DFT results

* MnP-type FeP (space group Pnma): PET-OMat-S (machine-learned potential) volume 11.3 Å³ per atom [experiment: volume = 11.80 Å³/atom (diffraction)]
* GeSiN2O (space group Cm), +3% biaxial strain in the (001) plane: PBE volume 13.9 Å³ per atom
* tetragonal BaCaSn2O6 (space group P4/mmm, No. 123): PBE volume 14.0 Å³ per atom
* cubic aluminum nitride (AlN) (space group F-43m, No. 216): r2SCAN+D4 volume 10.3 Å³ per atom [experiment: AlN (P63mc): volume = 10.43 Å³/atom (diffraction)]
* In3Ga2N5 (space group Cm), -0.75% uniaxial strain along [010]: PET-OMat-S (machine-learned potential) volume 14.2 Å³ per atom
* HfTiCl6 (space group P312), at 3 GPa: PBE+D3(BJ) volume 21.3 Å³ per atom
* tetragonal magnesium hafnate (MgHfO3) (space group P4mm, No. 99): SCAN volume 13.4 Å³ per atom
* TaNbAsP (space group Imm2), at 7.5 GPa: SevenNet-0 (machine-learned potential) volume 16.3 Å³ per atom